Computed values

compound, space group, system, functional, result, experiment
marcasite-type OsAs₂, -, r2SCAN-optimized structure, HISS, computed band-gap energy 1.57 eV, "optical gap 0.9 eV (298 K, approximate, diffuse reflectance)"
spinel cadmium dichromium tetraoxide, -, -, r²SCAN+D4, a 8.582 Å, a = 8.57 Å (spinel structure)
skutterudite iridium triarsenide, -, -, rVV10, shear modulus of a randomly oriented polycrystal 78.0 GPa; effective isotropic Young modulus Y 192 GPa; Poisson's ratio of a randomly oriented polycrystal 0.229; elastic stiffness coefficient c11 231 GPa; elastic stiffness coefficient c12 61.2 GPa; elastic stiffness coefficient c13 61.2 GPa, -
α-tungsten(VI) chloride, -, -, "PET-OMATPES (a learned potential that was trained on r²SCAN), at its own relaxed structure and not DFT's", volume per atom 27.7 Å³/atom, volume 25.50 Å³/atom (diffraction)
Magnéli phase tetratitanium heptaoxide, -, -, rev-vdW-DF2, m_spin(Ti) 0.24 Bohr magnetons, -
SnCdTl₂Se₄, I4̄2m, -, "HSE06, corrected for spin-orbit coupling", enthalpy of formation -0.49 eV per atom, -
β-tungsten oxide (W₁₀O₂₉), -, -, PBEsol, volume per atom 13.8 Å³/atom, volume 13.67 Å³/atom (diffraction)
Na₂MgC₂O₆, R3̄, -, r2SCAN, incompressibility 76 GPa, "bulk modulus 68.6 GPa (single crystal, synchrotron single-crystal XRD in a diamond-anvil cell)"
VMgLiO₄, Cmcm, -, revPBE, a 5.747 Å; lattice constant b 8.744 Å; c lattice constant 6.358 Å, "a = 5.628, b = 8.612, c = 6.238 Å (293 K, diffraction, on the paper's own axes)"
SnP₂S₆, R3, -, HSE06+D3, enthalpy of formation -0.36 eV per atom, -
orthopyroxene-type manganese metagermanate, -, -, optB88-vdW, computed direct band gap 0.40 eV, -
Sn₂Ga₂S₅, Pna2₁, -, vdW-DF2, volume per atom 27.0 Å³/atom, volume 23.33 Å³/atom (diffraction)